## ordered Cs0.5Rb0.5H [P4/mmm], -2.4% biaxial strain in the (110) plane
AM05 results
average volume per atom: 24.4 Å3/atom

## Ba2Ru3O8 [C2/m], -3.6% biaxial strain in the (001) plane
DFT (PBEsol) results
calculated band gap Eg: 0.00 eV

## O4 Pd1 Pt1 Rb2 [Amm2]
SevenNet-0 (machine-learned potential) results
remark: without LO-TO splitting
highest optical phonon frequency at Γ: 548 cm^-1

## Pt1 Zn1 [Pmmn]
SevenNet-l3i5 (machine-learned potential) results
average volume per atom: 15.1 Å3/atom
lab value: Pt1 Zn1 (P4/mmm): volume = 14.40 Å³/atom (diffraction)

## Ta2CrS6 [P-31m]
rev-vdW-DF2 results
average volume per atom: 18.8 Å3/atom

## S5 Te1 Ti1 W2 [Cm], +0.5% biaxial strain in the (001) plane
PET-OMat-S+D3(BJ) (machine-learned potential) results
average volume per atom: 19.1 Å3/atom

## Ga2 Mg2 Sn3 [P-1]
r2SCAN meta-GGA results
average volume per atom: 23.8 Å3/atom

## Cl1 I5 K2 Na4 [C2/m]
DFT (PBEsol) results
electron effective mass: 0.30 m_e

## Ni1 P2 Si1 [P-4m2]
MS2 results
calculated band gap Eg: 0.00 eV

## Nb2 O6 Pd1 [C2/m]
PET-OMat-S (machine-learned potential) results
average volume per atom: 13.1 Å3/atom

## Ti3TaC2N2 [R-3m], +0.75% biaxial strain in the (10-10) plane
PET-OMAD-S (machine-learned potential) results
average volume per atom: 10.0 Å3/atom

## ordered Hf0.75Ti0.25Fe2 [R3m], +1.5% biaxial strain in the (10-10) plane
DFT (PBEsol) results
remark: doubtful
magnetic moment: 1.00 μ_B/atom